DFT results

SnPbSSe in No. 12 was studied in r2SCAN, where its b-axis length equals 4.242 Å, its c-axis lattice parameter equals 14.07 Å and its average nearest-neighbor distance around Se (CN = 6) equals 3.038 Å. Hg6S5Te in C2 was studied in r2SCAN+D3(BJ) (remark: doubtful: two programs disagree under rev-vdW-DF2), where its b-axis length equals 4.245 Å. Within r2SCAN, Pb4Sn3Se2Te5 in Cm is found to have a b-axis length of 4.499 Å. Within r2SCAN, V5S8 in No. 12 (remark: doubtful) is found to have a b-axis length of 6.691 Å. As measured, it has b = 6.65 Å (powder X-ray diffraction, on the paper's own axes). Ga2PdCaSi in No. 5 was studied in r2SCAN (remark: doubtful: two programs disagree under PBEsol), where its b-axis length equals 10.66 Å. Within HSE06, Te(S) (next to 2 As) in As2S5 in No. 43 (3.33% Te substitution) is found to have a b-axis length of 23.20 Å and an average of the 2 shortest interatomic distances from the doping site of 2.602 Å. HgC4N2H4Br2 in No. 12 was studied in r2SCAN (remark: doubtful), where its b-axis length equals 7.858 Å and its average nearest-neighbor distance equals 1.479 Å. Within rVV10, PtTeSe4 in No. 2 (remark: doubtful) is found to have a b-axis length of 6.536 Å. Within r2SCAN, Sr10Si10O in No. 12 is found to have a b-axis length of 12.88 Å and a c-axis lattice parameter of 4.839 Å. Within HSE06, Sn substituting for Ge (site 1 of 2) in GeS2 in Fdd2 (1 in 12) is found to have a b-axis length of 23.04 Å and an average of the 4 shortest interatomic distances from the doping site of 2.404 Å. Within r2SCAN, Bi substituting for Pb (site 2 of 2) in Pb3SnSe4 in Cmmm (16.7% Bi) is found to have a b-axis length of 12.27 Å, a c-axis lattice parameter of 4.323 Å, an average of the 6 shortest interatomic distances from the doping site of 3.019 Å and a change in average atomic volume of -0.284 %. Within HSE06, NaH2S2O4 in C2 is found to have a b-axis length of 6.418 Å, a c-axis lattice parameter of 5.397 Å and an angle between the a and c axes of the conventional cell of 103.0 °.